| compound | symmetry | case | lab value | functional | result |
|---|---|---|---|---|---|
| FeAl | #74 | biaxial ε_∥ = +2%, (001) plane | unstrained FeAl (Pm-3m): density = 5.56 g/cm³ | r2SCAN | length of lattice vector a 3.197 angstrom; lattice parameter b 4.092 angstrom; unit-cell parameter c 8.001 angstrom; ρ_calc 5.256 g cm⁻³; mean NN distance 2.489 angstrom; distance from iron to the closest atom in its first coordination shell 2.405 angstrom |
| ordered ZnS0.5Te0.5 | #160 | - | - | HSE06 | length of lattice vector a 4.098 angstrom; unit-cell parameter c 40.16 angstrom; ρ_calc 4.955 g cm⁻³; mean NN distance 2.449 angstrom; distance from sulfur to the closest atom in its first coordination shell 2.338 angstrom; maximum first-shell S–neighbour separation r_max 2.457 angstrom |
| Ga5AlP4As2 | P3m1 | - | - | HSE06 | length of lattice vector a 3.912 angstrom; unit-cell parameter c 19.50 angstrom; ρ_calc 4.173 g cm⁻³; mean NN distance 2.350 angstrom; distance from aluminum to the closest atom in its first coordination shell 2.405 angstrom; maximum first-shell Al–neighbour separation r_max 2.526 angstrom |
| 2H-TaS2 | - | - | a = 3.34 Å (2H), density = 6.86 g/cm³ (hexagonal) | r2SCAN+D3(BJ) | length of lattice vector a 3.320 angstrom; unit-cell parameter c 12.10 angstrom; ρ_calc 7.044 g cm⁻³; mean NN distance 2.466 angstrom; distance from tantalum to the closest atom in its first coordination shell 2.466 angstrom; maximum first-shell Ta–neighbour separation r_max 2.466 angstrom |
| ordered Cd0.25Zn0.75Se | #160 | biaxial ε_∥ = +2.4%, (11-20) plane | - | HSE06 | length of lattice vector a 4.157 angstrom; unit-cell parameter c 41.43 angstrom; ρ_calc 5.125 g cm⁻³; mean NN distance 2.518 angstrom; distance from cadmium to the closest atom in its first coordination shell 2.622 angstrom; maximum first-shell Cd–neighbour separation r_max 2.690 angstrom |
| 1T-SnSe2 | P-3m1 | +2.25% uniaxial strain along [1-100] | unstrained SnSe2 (P-3m1): a = 3.811, c = 6.141 Å (diffraction); unstrained SnSe2 (trigonal, P-3m1): density = 6.01 g/cm³ | r2SCAN+D3(BJ) | length of lattice vector a 3.885 angstrom; unit-cell parameter c 6.177 angstrom; ρ_calc 5.768 g cm⁻³; mean NN distance 2.710 angstrom; distance from tin to the closest atom in its first coordination shell 2.710 angstrom; maximum first-shell Sn–neighbour separation r_max 2.744 angstrom |
| tetragonal scheelite BiVO4 | - | - | a = 5.147, c = 11.722 Å (tetragonal scheelite type); BiVO4 (pucherite, Pbcn): density = 6.57 g/cm³ | r2SCAN | length of lattice vector a 5.121 angstrom; unit-cell parameter c 11.62 angstrom; ρ_calc 7.059 g cm⁻³; mean NN distance 1.841 angstrom; distance from bismuth to the closest atom in its first coordination shell 2.430 angstrom; maximum first-shell Bi–neighbour separation r_max 2.474 angstrom |
| SrTaNO2 | #99 | - | - | r2SCAN | length of lattice vector a 3.972 angstrom; unit-cell parameter c 4.274 angstrom; ρ_calc 7.746 g cm⁻³; mean NN distance 2.083 angstrom; average bond length from Sr to its 12 closest atoms 2.892 angstrom |
| bixbyite In2O3 | Ia-3 | - | a = 10.117 Å (cubic bixbyite, single crystal, flux-grown), density = 7.179 g/cm³ (D5_3) | r2SCAN | length of lattice vector a 10.16 angstrom; ρ_calc 7.037 g cm⁻³; mean NN distance 2.140 angstrom; distance from oxygen to the closest atom in its first coordination shell 2.136 angstrom; maximum first-shell O–neighbour separation r_max 2.228 angstrom |
| ordered Hg0.2Zn0.8Te | #160 | uniaxial strain ε = +1.5% along [1-100] | - | HSE06 | length of lattice vector a 4.446 angstrom; unit-cell parameter c 53.88 angstrom; ρ_calc 6.002 g cm⁻³; mean NN distance 2.677 angstrom; distance from tellurium to the closest atom in its first coordination shell 2.656 angstrom; maximum first-shell Te–neighbour separation r_max 2.810 angstrom |
| ZrSiTe | P4/nmm | - | a = 3.69, c = 9.496 Å (tetragonal, single crystal), density = 6.309 g/cm³ (tetragonal, X-ray density from lattice parameters) | r2SCAN+D3(BJ) | length of lattice vector a 3.672 angstrom; unit-cell parameter c 9.891 angstrom; ρ_calc 6.148 g cm⁻³; mean NN distance 2.776 angstrom; average bond length from Zr to its 8 closest atoms 2.866 angstrom |
| Hf2SnPtSe8 | P2/m | -1.2% uniaxial strain along [100] | - | r2SCAN+D3(BJ) | length of lattice vector a 6.388 angstrom; lattice parameter b 3.762 angstrom; unit-cell parameter c 12.34 angstrom; ρ_calc 7.295 g cm⁻³; mean NN distance 2.622 angstrom; distance from selenium to the closest atom in its first coordination shell 2.543 angstrom |
| Sc2GeSe | #166 | - | - | PBEsol | length of lattice vector a 3.816 angstrom; unit-cell parameter c 19.08 angstrom; ρ_calc 4.999 g cm⁻³; mean NN distance 2.700 angstrom |
| BiAsSe3 | R3m | - | - | r2SCAN+D3(BJ) | length of lattice vector a 3.951 angstrom; unit-cell parameter c 28.66 angstrom; ρ_calc 6.696 g cm⁻³; mean NN distance 2.759 angstrom; distance from selenium to the closest atom in its first coordination shell 2.655 angstrom; maximum first-shell Se–neighbour separation r_max 3.041 angstrom |
| AgNCO | #11 | uniaxial strain ε = -1.5% along [100] | AgNCO (P21/m): a = 5.474, b = 6.378, c = 3.417 Å (neutron powder diffraction, on the paper's own axes); unstrained AgNCO (P21/m): density = 4 g/cm³ (cyanate) | r2SCAN+D3(BJ) | length of lattice vector a 3.244 angstrom; lattice parameter b 6.183 angstrom; unit-cell parameter c 5.623 angstrom; ρ_calc 4.418 g cm⁻³; mean NN distance 1.422 angstrom; distance from silver to the closest atom in its first coordination shell 2.115 angstrom |
| Mg4Cl3FAt4 | I-42m | - | - | HSE06+D3 | length of lattice vector a 5.947 angstrom; unit-cell parameter c 18.84 angstrom; ρ_calc 5.295 g cm⁻³; mean NN distance 2.605 angstrom |